Calculated properties

compound, symmetry, theory, result, observed
bismuth manganite (BiMnO₃), C2/c, r2SCAN meta-GGA, volume magnetization μ_0M 0.76 T; spin polarization ratio at the Fermi level 100 %, "saturation moment per atom 0.784 μB (monoclinic distorted perovskite, magnetization)"
BaSrAu, P3m1, r2SCAN+rVV10, volume magnetization μ_0M 0.017 T; spin polarization ratio at the Fermi level 16 %, -
CoMn₂O₆, P3̄1m, r2SCAN+U+rVV10, volume magnetization μ_0M 0.88 T, -
MgRhF₆, C2/m, r2SCAN+rVV10, volume magnetization μ_0M 0.12 T, -